First-principles data

Crystal; Symmetry; Case; Functional; Remark; Result; expt.
cubic TiS2; Fd-3m; -; MS-PBEl; -; average volume per atom 20 Å³ per atom; TiS2 (C2/m): volume 39.12 Å³/atom (diffraction)
FeBiO4; I41/a; at 6 GPa; HSE12; -; computed E_gap 0.0 eV; -
tetragonal GaCr₄; I4/m; -; r²SCAN; -; average DOS within approximately ±0.2 eV of the Fermi level 0.874 states/eV per atom; -
triclinic C₂₀H₂₀AsF₆O₄S₁₂; P-1; at 2 GPa; PBEsol+D3(BJ); -; average DOS within approximately ±0.4 eV of the Fermi level 0.067 states/eV per atom; -
orthorhombic Nb₆PbSe₁₆; Amm2; -; HSE06; -; computed E_gap 0.0 eV; -
rhombohedral FeRh₄; R-3m; at 12 GPa; LDA; -; magnetic moment per atom 0.5 μB/atom; -
CaHfN2; I41/amd; -; GGA-PBEsol; -; bulk modulus 181 GPa; -
La2NAs; P4/mmm; -; GGA-PBEsol; -; "elastic stiffness coefficient c13 37.81 GPa; elastic stiffness coefficient c33 188.8 GPa; elastic stiffness coefficient c44 41.37 GPa; Poisson's ratio νH in the Hill approximation 0.248; vL (polycrystal) 4.982 km s⁻¹; shear sound speed (polycrystalline) 2.886 km s⁻¹"; -
tetragonal Nb₃Ge₂; P4/mbm; -; r²SCAN; -; ΔEf -0.5 eV per atom; -
orthorhombic NiRh₅; Cmmm; on the lattice of Rh5Pt; GGA-PBEsol; -; "average DOS within approximately ±0.2 eV of the Fermi level 1.766 states/eV per atom; spin polarisation near the Fermi level 6.03 %; G_Hill 121.6 GPa; polycrystalline Young's modulus (Hill) 306.2 GPa; largest atomic spin magnetic moment 0.306 Bohr magnetons; Poisson's ratio νH in the Hill approximation 0.259"; -
tetragonal PdFeCo₂; P4/nmm; -; GGA-PBEsol; -; bulk modulus 216 GPa; -
TiW2TaC4; P2/m; -; r²SCAN; -; average volume per atom 11 Å³ per atom; -
SnGe2; P6222; -; GGA-PBEsol; -; average volume per atom 21 Å³ per atom; -
monoclinic AlNiPt₂Co₂; C2/m; +3% uniaxial strain along [001]; GGA-PBEsol; -; "average DOS within approximately ±0.2 eV of the Fermi level 1.105 states/eV per atom; spin polarisation near the Fermi level -58.94 %; largest atomic spin magnetic moment 1.557 Bohr magnetons; E(ε) − E(0) 7.865 meV atom⁻¹; stress along the uniaxial loading direction (positive for tension) 6.488 GPa"; -
C8H7ClO2Ru; P-1; +3% biaxial strain in the (001) plane; HSE06+D3(BJ); -; computed E_gap 4.0 eV; -
Hf3Zn5; Pmmm; -; GGA-PBEsol; -; average DOS within approximately ±0.2 eV of the Fermi level 0.613 states/eV per atom; -
HgCd5S2Te4; P3m1; -; r²SCAN; -; average volume per atom 32 Å³ per atom; -
monoclinic CrSi (chromium monosilicide); P2₁/c; -3% uniaxial strain along [100]; M06-SX; -; computed E_gap 0.0 eV; unstrained CrSi (P213): band gap 0 eV (metallic, no gap)
hexagonal InBi (indium bismuthide); P6₃/mmc; -; PET-MAD-S 1.6 (machine-learned potential); -; ΔEf 0.0 eV per atom; -
zircon-type ScVO4; I41/amd; +1% biaxial strain in the (001) plane; HSE06; -; "a-axis length 6.857 Å; cell length c 6.069 Å; volumetric mass density 3.722 g/cm^3; average nearest-neighbor distance 1.774 Å; shortest V–neighbor distance in the first coordination shell 1.696 Å; longest V–neighbour distance in the first coordination sphere 1.696 Å"; unstrained ScVO4 (I41/amd): a = 6.78, c = 6.135 Å (powder), density 3.6 g/cm³
orthorhombic ZrLi₂Cs₂Se₄; C222; -; DD-RSH-CAM; -; computed lowest direct bandgap 4.494 eV; -
B2 AlIr; Pm-3m; +0.75% biaxial strain in the (111) plane; GGA-PBEsol; -; average volume per atom 14 Å³ per atom; -
orthorhombic ordered Mg₀.₂₅Cd₀.₇₅O; Cmmm; P2/m order; r²SCAN; -; energy difference ΔE with respect to the Cmmm ordered configuration 0.002 meV atom⁻¹; -
orthorhombic NiFeMo₆Nb₈; Fmmm; at 12 GPa; BEEF-vdW; -; average DOS within approximately ±0.4 eV of the Fermi level 0.768 states/eV per atom; -
Rb2K2Ag2AsP; P1; P1 order with 50% unlike pairs; r²SCAN; -; energy difference ΔE with respect to the Pm ordered configuration 0.263 meV atom⁻¹; -
orthorhombic CuO₂F; C222₁; -; rev-vdW-DF2; -; average volume per atom 11 Å³ per atom; -
triclinic C₁₀H₈N₂O₂S; P-1; -; PBEsol+D3(BJ); doubtful; electron band mass 4.67 m0; -
Sr2MoRhO6; R-3; -; mBEEF; doubtful: it includes the strain energy of another functional's geometry; ΔEf -2.4 eV per atom; -
cubic TlRhRuTi; F-43m; -; WC; doubtful: it includes the strain energy of another functional's geometry; ΔEf -0.3 eV per atom; -
Tl2NiSnTe4; I-42m; -; SOGGA; doubtful: it includes the strain energy of another functional's geometry; ΔEf 0.0 eV per atom; -
rhombohedral SnNiCu₂; R3m; at 10 GPa; HSE06; -; average DOS within approximately ±0.2 eV of the Fermi level 0.301 states/eV per atom; -
monoclinic W₅Ti₂; C2/m; -0.8% uniaxial strain along [010]; GGA-PBEsol; -; average volume per atom 16 Å³ per atom; -